With CHGNet 0.3.0+D3(BJ) (machine-learned potential), we obtain for C6H8N2O2 [P21/c] a volume of 8.1 Å³/atom. Experimentally, it has a volume of 9.13 Å³/atom (100 K, diffraction).